Simulation summary

## Na3ErBr6 (space group #5)
HSE06 results
remark: 4f levels left out
calculated energy band gap: 5.76 eV

## Rb3Cu2Br2Cl5 (space group I4/mmm)
HSE06 results
calculated energy band gap: 0.26 eV

## RbLiErCl5 (space group #15)
HSE06 results
remark: 4f levels left out
calculated energy band gap: 6.44 eV

## YNb4S8 (space group #194)
r2SCAN results
calculated energy band gap: 0.00 eV

## Na3La2CeTe6 (space group #12)
r2SCAN+rVV10 results
calculated energy band gap: 1.03 eV

## In2S3 (space group R-3)
HSE06 results
calculated energy band gap: 1.41 eV
measured: In2S3 (β, I41/amd): band gap 2.1 eV (indirect)

## cubic BaF2
GW (G₀W₀@r2SCAN) results
calculated energy band gap: 10.45 eV
measured: band gap 10.5 eV

## C12H14N2O3S (space group #2)
r2SCAN+rVV10 results
calculated energy band gap: 3.43 eV

## Cu2ZnGeSe2S2 (space group #31)
HSE06 results
calculated energy band gap: 1.46 eV
measured: Cu2ZnGeSe2S2 (alloy, I-4): band gap 1.69 eV (film, external quantum efficiency edge)

## KCuPuS3 (space group #63)
HSE06 results
calculated energy band gap: 1.30 eV

## Pr2Fe2O3S2 (space group #139)
HSE06 results
remark: 4f levels left out
calculated energy band gap: 3.01 eV

## Zr4GeN2S (space group #187)
HSE06 results
calculated energy band gap: 0.00 eV

## FeNi (space group P-6m2)
HSE06 results
calculated energy band gap: 0.00 eV

## Tl3Pb2CeTe6 (space group C2/m)
r2SCAN+rVV10 results
calculated energy band gap: 0.00 eV

## Ni2RhSe4 (space group #74)
HSE06 results
calculated energy band gap: 0.00 eV

## Ga2TeSeS (space group Cc)
HSE06 results
calculated energy band gap: 2.58 eV

## LiSbSeS (space group #9)
HSE06 results
calculated energy band gap: 0.31 eV

## tetragonal FeCr2O4
GW (G₀W₀@r2SCAN) results
calculated energy band gap: 1.61 eV
measured: FeCr2O4 (Fddd): band gap 2.5 eV (single crystal, 10 K, optical conductivity onset from reflectivity)

## MnP3O9 (space group #9)
HSE06 results
calculated energy band gap: 3.48 eV

## Ni8BAs2 (space group #12)
r2SCAN results
calculated energy band gap: 0.00 eV

## La5YAs6 (space group #12)
r2SCAN+rVV10 results
calculated energy band gap: 0.00 eV

## Cs2CrVS4 (space group Fddd)
HSE06 results
calculated energy band gap: 1.12 eV

## Ca2Ag2Al3 (space group #12)
r2SCAN results
calculated energy band gap: 0.00 eV

## K3SmU2S6 (space group C2/m)
HSE06 results
remark: 4f levels left out
calculated energy band gap: 0.74 eV

## C6H18FeHgN4Sb2Se5 (space group #2)
r2SCAN+rVV10 results
calculated energy band gap: 1.06 eV

## RaLa2F8 (space group #12)
HSE06 results
calculated energy band gap: 9.03 eV

## La2RhPd3P4 (space group #115)
r2SCAN results
calculated energy band gap: 0.00 eV

## GaAlGe (space group #216)
r2SCAN results
calculated energy band gap: 0.00 eV

## Mn7F18 (space group P-1)
HSE06 results
calculated energy band gap: 0.60 eV

## Ti5Ga3Al (space group P63/mcm)
r2SCAN results
calculated energy band gap: 0.00 eV

## La2Rh3CuSn4 (space group #115)
r2SCAN results
calculated energy band gap: 0.00 eV

## Y2ZnTe4 (space group #62)
HSE06 results
calculated energy band gap: 1.67 eV